formula & symmetry & system & theory & volume [Å³ per atom] & observed \\
\hline
CaRuCuSi2 (calcium ruthenium copper silicide) & C2 & - & DFT (r2SCAN) & 16.5 & - \\
SnSiO3 & R3m & - & DFT (r2SCAN) & 10.2 & - \\
Hg3SeTe2 & I-4m2 & - & PBEsol+D3(BJ) & 31.5 & - \\
Y5Mo2O12 & C2/m & - & DFT (PBEsol) & 12.9 & volume 13.10 Å³/atom (diffraction) \\
LaNi2Ge (lanthanum nickel germanide) & Cmcm & -0.8% (001) biaxial strain & CHGNet 0.3.0 (machine-learned potential) & 17.9 & - \\
CrV2WN4 & P-6m2 & P-6m2 order with 18% unlike pairs & DFT (PBEsol) & 8.7 & - \\
Ni2Cu7 & Immm & - & PET-OMat-S (machine-learned potential) & 11.5 & - \\
Ti4CdSb & P-6m2 & - & DFT (PBEsol) & 17.4 & - \\
IrSbP & P21/c & -0.8% (001) biaxial strain & hybrid DFT (HSE06) & 18.1 & - \\
Cu3TaS3Te & R3m & -1% [1-100] uniaxial strain & hybrid DFT (HSE06) & 22.7 & - \\
IrCo2NiSi4 (iridium cobalt nickel silicide) & Pmmm & - & DFT (r2SCAN) & 11.3 & - \\
Hf2TiO5 (hafnium titanium oxide) & Cmc21 & under 4 GPa & MACE-MPA-0 (machine-learned potential) & 13.0 & - \\